Calculated properties

Q: What does MACE-MPA-0+D3(BJ) (machine-learned potential) give for trigonal yttrium cadmium selenide (Y2CdSe4) (P3m1) (P3m1 site ordering, fraction of unlike pairs = 25%)?
A: The volume is 33 Å³ per atom.

Task: estimate the SevenNet-l3i5 (machine-learned potential) result for half-Heusler VNiAs (F-43m).
Answer: bulk modulus 117 GPa

Task: estimate the MACE-MPA-0 (machine-learned potential) result for trigonal InGaNSb (P3m1) (ε_biax = +1% in the (0001) plane).
Answer: energy relative to the unstrained cell 1.218 meV/atom and mean in-plane stress, positive in tension 0.874 GPa

Q: What does SevenNet-l3i5 (machine-learned potential) give for tetragonal cobalt ruthenium silicide (Co2Ru3Si10) (I4/mmm) (remark: doubtful: it relaxed to a cell whose proportions differ from the given one's by over 8%)?
A: The volume is 14 Å³ per atom.

Task: estimate the r²SCAN result for rock-salt NaBr (Fm-3m) (at 3 GPa).
Answer: electron effective mass 0.32 electron masses

Task: estimate the PBE+U result for triclinic sodium manganese oxide (Na2Mn5O10) (P-1).
Answer: lattice constant a 5.254 Å, lattice constant b 6.621 Å and lattice constant c 7.268 Å

Task: estimate the PET-OMAD-S (machine-learned potential) result for tetragonal zirconium titanium molybdenum nitride (Zr2TiMoN4) (I-4m2) (ε_biax = -1% in the (001) plane).
Answer: energy relative to the unstrained cell 4.590 meV/atom and mean in-plane stress, positive in tension -7.050 GPa

When unstrained AlN (zincblende, F-43m) is measured, the band gap is 5.34 eV.
Task: estimate the PBE0 result for AlN (F-43m) (+2% biaxial strain in the (111) plane).
Answer: calculated band gap 5.1 eV

In the lab, HfO2 (monoclinic, P21/c) shows a refractive index of 2.01 (film, at 550 nm, spectroscopic ellipsometry). In the lab, HfO2 (phase not stated) shows an electronic permittivity of 4 (refractive index squared).
Q: What does GGA-PBEsol give for m-hafnium(IV) oxide?
A: The lowest optical phonon at the zone centre (negative if imaginary) is 118.3 cm⁻¹, the mean electronic relative permittivity is 4.892 and the long-wavelength refractive index (mean over directions) is 2.212.

Q: What does PW91 give for cubic disodium telluride (Fm-3m) (uniaxially strained by +2.4% along [111])?
A: The energy relative to the unstrained cell is 1.490 meV/atom and the uniaxial stress, positive in tension is 0.682 GPa.

Q: What does GGA-PBEsol give for orthorhombic zirconium titanium silicide (ZrTiSi4) (Amm2) (ε_biax = +3% in the (001) plane)?
A: The longest distance from Si to its first shell of neighbours is 3.066 Å and the strain normal to the (001) plane is -2.163 %.

Q: What does GW (G0W0 from PBE) give for tetragonal ScGaB2N4 (P-42m) (uniaxially strained by +1.6% along [110])?
A: The calculated band gap is 3.4 eV.